Crystal	Symmetry	System	Functional	Cell volume per atom [Å³ per atom]	observed
trigonal AlBPSb	P3m1	-	DFT (PBEsol)	19.3	-
cubic zirconium dichloride (ZrCl2)	Fm-3m	-	DFT (LDA)	19.4	ZrCl2 (R3m): volume 21.33 Å³/atom (diffraction)
NbTi3N4	P4/mmm	-	DFT (r2SCAN)	9.8	-
cubic Ti3AlB	Pm-3m	-	TPSS	15.4	-
cubic K3OI	Pm-3m	P = 2 GPa	DFT (r2SCAN)	27.5	K3OI (Pm-3m) at ambient pressure: volume 29.49 Å³/atom (diffraction)
orthorhombic MoPt2	Immm	-	EAM (force field)	15.4	volume 15.06 Å³/atom (diffraction)
GeO2	I41/amd	-	MACE-MPA-0 (machine-learned potential)	10.8	GeO2 (P42/mnm): volume 9.26 Å³/atom (diffraction)
hexagonal V3N	P6_322	-	DFT (PBEsol)	11.2	-
orthorhombic TiAl2	Cmmm	-	DFT (PBEsol)	15.6	volume 16.09 Å³/atom (diffraction)
LiN3	R-3m	-	SevenNet-l3i5 (machine-learned potential)	11.6	-
nickeline (nickel arsenide)	P6_3/mmc	P = 15 GPa	PET-MAD-S 1.6 (machine-learned potential)	12.8	NiAs (P63/mmc) at ambient pressure: volume 14.07 Å³/atom (diffraction)
hexagonal lutetium (Lu)	P6_3/mmc	(0001) plane strained biaxially by +1%	DFT (r2SCAN)	29.4	unstrained Lu (P63/mmc): volume 29.69 Å³/atom (diffraction)
zinc telluride (ZnTe)	-	-	bond-order (force field)	27.4	volume 28.22 Å³/atom (diffraction)
antifluorite K2Se	Fm-3m	at 4 GPa	DFT (PBEsol)	31.1	K2Se (Fm-3m) at ambient pressure: volume 37.69 Å³/atom (diffraction)
Al3As2Sb	I-4m2	-	DFT (PBEsol)	24.9	-
gallium phosphide (GaP)	-	(001) plane strained biaxially by +0.5%	GFN1-xTB (tight binding)	22.6	unstrained GaP (F-43m): volume 20.24 Å³/atom (diffraction)